DFT results

* TeP2O6F2 (space group #147), biaxially strained by +2% in the (0001) plane: HSE06+D3 volume 14.7 Å³ per atom
* Co2AuSn4 (space group #166), at 2.5 GPa: r2SCAN volume 18.9 Å³ per atom
* MgHfN2 (space group P3m1): PBEsol volume 12.3 Å³ per atom
* InSnPS6 (space group #146): MACE-MPA-0 (machine-learned potential) volume 21.3 Å³ per atom
* M-GdTaO4: r2SCAN volume 12.7 Å³ per atom; vs expt.: GdTaO4 (P2/c): volume 12.61 Å³/atom (diffraction)
* rhombohedral BiAlO3 (space group #161), biaxially strained by -0.5% in the (11-20) plane: PET-MAD-S 1.6 (machine-learned potential) volume 11.0 Å³ per atom
* CdInAsTe (space group #160): r2SCAN volume 31.7 Å³ per atom
* NiCo3Si8 (space group #65), biaxially strained by -2.4% in the (001) plane: r2SCAN volume 12.2 Å³ per atom
* TaRuCoGa (space group #216): r2SCAN volume 13.9 Å³ per atom
* ordered In0.25Ga0.75P0.25As0.75 (space group #156): r2SCAN volume 23.5 Å³ per atom
* Sr4AgCu3 (space group Pmm2), -1% uniaxial strain along [100]: CHGNet 0.3.0 (machine-learned potential) volume 29.5 Å³ per atom
* Ag6AsPO8 (space group R3), -3% biaxial strain in the (10-10) plane: r2SCAN volume 13.9 Å³ per atom
* NiTaMo4 (space group Cmmm): EAM (force field) volume 15.4 Å³ per atom
* ordered Cs0.4Na0.2Li0.4Br (space group #2): PET-OMat-S (machine-learned potential) volume 36.7 Å³ per atom
* CdCuAs (space group I41md): MACE-MPA-0 (machine-learned potential) volume 19.6 Å³ per atom
* Ti3Sn (space group Pm-3m), -2.4% biaxial strain in the (110) plane: HSE06 volume 17.2 Å³ per atom
* Hg2PbS3 (space group #164): MACE-MPA-0 (machine-learned potential) volume 23.3 Å³ per atom
* NiCu3Al (space group I4mm), at 7.5 GPa: HSE06 volume 11.5 Å³ per atom
* Au2CdSiS2Se2 (space group C2): PBEsol volume 23.0 Å³ per atom
* Ga2Te3 (space group I41md): PBEsol volume 34.4 Å³ per atom
* C14H8N2 (space group #4), at 3 GPa: r2SCAN+D3(BJ) (remark: doubtful: this method may have relaxed the cell to another structure than the given one) volume 8.8 Å³ per atom; vs expt.: C14H8N2 (P21) at ambient pressure: volume 10.79 Å³/atom (173 K, diffraction)
* UTi2 (space group #227): SevenNet-0 (machine-learned potential) volume 18.7 Å³ per atom
* IrNi4 (space group #71): PBEsol volume 11.2 Å³ per atom
* Sr2CaMgCl8 (space group Cmmm), +2% biaxial strain in the (100) plane: TM volume 29.5 Å³ per atom